First-principles data

crystal  space group  system  method  remark  result  experiment
Hg₂Zn₃S₂Te₃  R3m, #160  -  DFT-PBEsol  -  cell volume per atom 26.8 Å³ per atom  -
SnCd₄Se₄Te  R3m, #160  in the SnGe₄Se₄Te lattice  rVV10  -  frequency of the lowest Γ-point optical mode (negative values denote imaginary frequencies) 28.80 cm⁻¹  -
Mg₂ZnCdTe₄  Pm, #6  -  DFT-PBEsol  -  B_0 40 GPa  -
Pb₄C₃Ge  I-42m, #121  -  vdW-DF-cx  -  N(E) within ~0.2 eV of E_F 0.113 states/eV per atom  -
SrAuZn₂Sn  I4mm, #107  -  DFT-HSE06  -  cell volume per atom 23.1 Å³ per atom  -
Mg₃HgTe₄  P-43m, #215  -  DFT-r2SCAN  -  formation energy -0.84 eV per atom  -
LaHfRh₂  P4/mmm, #123  -  HISS  -  elastic stiffness coefficient c13 108.6 GPa; elastic stiffness coefficient c33 206.9 GPa; elastic stiffness coefficient c44 22.58 GPa; ν_VRH 0.396; longitudinal wave velocity of the polycrystalline aggregate 3.968 km/s; transverse sound velocity v_t of the polycrystalline aggregate 1.648 km/s  -
RuCoGa₂  P4/mmm, #123  in the RuPtGa₂ lattice  PBEsol+SOC  -  N(E) within ~0.2 eV of E_F 0.694 states/eV per atom; maximum spin magnetic moment on a single atom 0.416 μB; maximum on-site orbital magnetic moment (absolute value) 0.023 μB  -
Sc₄BiSb₃Se₄  I4mm, #107  -  DFT-r2SCAN  -  cell volume per atom 24.7 Å³ per atom  -
copper germanide  Pm-3m, #221  -  r2SCAN+D3(BJ)  -  cell volume per atom 12.2 Å³ per atom  -
AlN  Fm-3m  +0.8% uniaxial strain along [111]  PET-OMAD-S (machine-learned potential)  -  cell volume per atom 8.3 Å³ per atom  unstrained AlN (P63mc): volume = 10.43 Å³/atom (diffraction)
Ni₆Te₃Se  R3, #146  -  DFT-r2SCAN  -  cell volume per atom 16.9 Å³ per atom  -
In4AlP4Sb  Imm2  -  DFT-HSE06  doubtful: it includes the strain energy of another functional's geometry  formation energy -0.34 eV per atom  -
Cs₂AuAs  Cmcm, #63  pressurized to 4 GPa  DFT-HSE06  -  theoretical band gap 1.23 eV  -
tetranickel nitride  Pm-3m, #221  under biaxial strain of -2.4% in the (001) plane, other dimensions fixed  DFT-PBEsol  -  N(E) within ~0.2 eV of E_F 1.553 states/eV per atom; degree of spin polarisation around E_F -36.74 %; maximum spin magnetic moment on a single atom 0.610 μB; total energy per atom referenced to zero strain 21.38 meV atom⁻¹; mean in-plane normal stress in the tension-positive convention -15.62 GPa  -
Sn₄Cd₂SeTe₅  P3m1, #156  -  DFT-PBEsol  -  theoretical band gap 0.00 eV  -
NiGaF₆  R-3, #148  -  PBEsol+U  -  maximum spin magnetic moment on a single atom 2.342 μB  -
CaBiSe₃  C2/m, #12  -  DD-PBE0+SOC  -  theoretical E_g^dir 1.217 eV  -
Ba2AlVO6  Fm-3m  -  AM05  -  cell volume per atom 11.8 Å³ per atom  -
GePtO₄  Cmmm, #65  -  optB86b-vdW  -  cell volume per atom 10.5 Å³ per atom  -
SnGe₆Si  P3m1, #156  -  DFT (LDA)  -  frequency of the lowest Γ-point optical mode (negative values denote imaginary frequencies) 45.18 cm⁻¹  -
ZrW  Fd-3m, #227  -  r2SCAN+SOC  -  cell volume per atom 18.4 Å³ per atom  -
O1-NiO2  P-3m1  -  HSE06+D3  -  unit-cell edge length a 2.761 Å; mass per unit volume 4.978 g/cm³; avg. NN distance r_NN 1.846 Å; smallest first-neighbour distance of oxygen 1.846 Å; distance from O to its farthest first-shell neighbor 1.846 Å  -
Ba₂Ca₂Au₄As₃P  Cm, #8  pressurized to 2 GPa  DFT-r2SCAN  -  cell volume per atom 23.6 Å³ per atom  -